Simulation summary

When Mg6ZnGa (Pm-3) is calculated with PET-OMAD-S (machine-learned potential), the volume is 20.0 Å³ per atom.

When ZnCd3SSeTe2 (Cm) is calculated with HSE, the volume is 29.5 Å³ per atom.

We ran EAM (force field) on monoclinic CoNiCu10 (C2/m, No. 12) and found that its volume is 11.7 Å³ per atom.

When orthorhombic MoNiGe (Pnma, No. 62) is calculated with GGA-PBEsol, the volume is 13.2 Å³ per atom.

We ran r²SCAN on CsMg4Bi3 (P4/mmm) and found that its volume is 33.9 Å³ per atom.

We ran HSE on monoclinic GdSiO (C2/m, No. 12) (-2% uniaxial strain along [11-20]) and found that its volume is 17.6 Å³ per atom.

We ran HSE on trigonal Ti2AgAl3 (P3m1, No. 156) and found that its volume is 16.8 Å³ per atom.

When monoclinic Lu4Se5S (Pm, No. 6) is calculated with r²SCAN, the volume is 27.0 Å³ per atom.

When tetragonal MgZnGeS4 (I-4, No. 82) is calculated with mBEEF, the volume is 22.3 Å³ per atom.

When monoclinic Nb3Mo5 (C2, No. 5) is calculated with r²SCAN+SOC, the volume is 16.4 Å³ per atom.

When rhombohedral MgCd3S2Se2 (R3m, No. 160) (-1% biaxial strain in the (0001) plane) is calculated with DFT-LDA, the volume is 20.0 Å³ per atom.

We ran rev-vdW-DF2 on Ca3SeC3 (P-6m2) (-1.5% uniaxial strain along [0001]) and found that its volume is 18.7 Å³ per atom.

We ran DFT-LDA on SrCaHgF6 (Imm2) and found that its volume is 13.9 Å³ per atom.

When In4Se5S (Cm) (-1.2% uniaxial strain along [010]) is calculated with r²SCAN+D3(BJ), the volume is 25.3 Å³ per atom.

We ran r²SCAN on hexagonal MgZnO2 (P-6m2, No. 187) (at 2 GPa) and found that its volume is 11.0 Å³ per atom.

We ran GGA-PBEsol on tetragonal mercury telluride (P42/mnm, No. 136) (+1.5% biaxial strain in the (001) plane) and found that its volume is 37.1 Å³ per atom. As measured, unstrained HgTe (F-43m) has a volume of 33.85 Å³/atom (diffraction).